First-principles data

Formula  Space group  observed  Functional  Mean linear thermal expansion coefficient at 300 K within the full quasi-harmonic approximation (r2SCAN) [×10⁻⁶ K⁻¹]  Percentage of the positive CTE contribution offset by negative-Grüneisen modes at 300 K (r2SCAN) [%]
epsilon-Cu3Sn  No. 59  linear thermal expansion coefficient = 19 10⁻⁶/K (orthorhombic Cu3Ti type)  r2SCAN  22.6  0.00
hexagonal AlTi4N3  No. 194  linear thermal expansion coefficient = 9.7 10⁻⁶/K (polycrystal, 298 to 1370 K, dilatometry)  r2SCAN  7.3  0.00
orthorhombic YNiSi3  No. 65  -  r2SCAN  9.7  0.00